DFT results

[r²SCAN] orthorhombic MnRhGe (Pnma): bulk modulus = 134 GPa
[r2SCAN+rVV10] orthorhombic InAlP2 (Pmc21): bulk modulus = 81 GPa
[r²SCAN] monoclinic BiMo2O6 (C2/c): bulk modulus = 132 GPa
[GGA-PBEsol] orthorhombic TaW2MoN6 (Cmcm): bulk modulus = 260 GPa
[r²SCAN] orthorhombic K2Ir3Ge3 (Cmcm): bulk modulus = 48 GPa
[r²SCAN] Mn5Si3-type Y5Si3: bulk modulus = 75 GPa
[r²SCAN] hexagonal ZrNi3Ga2 (P63/mmc): bulk modulus = 168 GPa
[r²SCAN] rhombohedral Zn2TiGeO6 (R3): bulk modulus = 195 GPa
[r²SCAN] orthorhombic NiRhTaTe2 (Pnma): bulk modulus = 37 GPa
[r2SCAN+rVV10] B1 YS: bulk modulus = 103 GPa [measured: bulk modulus 96.95 GPa (single crystal, from ultrasonic single-crystal elastic constants)]
[r²SCAN] triclinic Ag11V4O16 (P-1): bulk modulus = 63 GPa
[r2SCAN+rVV10] rhombohedral Th3Sc3Hf4Pt7Au3Pb7Sn3 (R3m): bulk modulus = 120 GPa
[r²SCAN] tetragonal MgTa2O6 (P42/mnm): bulk modulus = 195 GPa [measured: bulk modulus 205.8 GPa (powder, high-pressure synchrotron X-ray diffraction)]
[r²SCAN] rhombohedral Ca2Pd6Si (R-3m): bulk modulus = 118 GPa
[r²SCAN] triclinic Mg2TlSn2As5 (P1): bulk modulus = 51 GPa
[LDA] tetragonal TmAu3 (I4/mmm): bulk modulus = 148 GPa
[r2SCAN+rVV10] orthorhombic BaYCuTe2Se (Cmcm): bulk modulus = 48 GPa
[r²SCAN] tetragonal Ru2ZrGa (P4/mmm): bulk modulus = 206 GPa
[r2SCAN+rVV10] rhombohedral Tb7MnBr12 (R-3): bulk modulus = 22 GPa
[GGA-PBEsol] In2W3O12 (P213): bulk modulus = 40 GPa
[r²SCAN] orthorhombic Li2Cu8Mg2As4S13 (I222): bulk modulus = 54 GPa
[r²SCAN] Pd2Ga2Al (P-3m1): bulk modulus = 133 GPa
[r2SCAN+rVV10] cubic Ca2Ir (Fm-3m): bulk modulus = 53 GPa
[r²SCAN] orthorhombic Sr6Ce2O9 (Cmcm): bulk modulus = 96 GPa
[r²SCAN] trigonal Ca18Ac9P8NBr36 (P3m1): bulk modulus = 14 GPa
[r2SCAN+rVV10] monoclinic Mg2Cd5Sb2Te4 (C2/c): bulk modulus = 40 GPa
[r2SCAN+U+rVV10] orthorhombic SrCaCuO2I2 (Cmcm): bulk modulus = 38 GPa
[r²SCAN] AgMg2GaSe4 (Pmn21): bulk modulus = 52 GPa
[r²SCAN] Rb2NaGdH6 (Fm-3m): bulk modulus = 19 GPa
[r2SCAN+rVV10] cinnabar-type HgSe: bulk modulus = 26 GPa [measured: HgSe (zincblende, F-43m): bulk modulus 51.7 GPa]
[r2SCAN+rVV10] orthorhombic In7AsP6 (Cmc21): bulk modulus = 69 GPa
[r²SCAN] CsBaHf6N9 (P312): bulk modulus = 145 GPa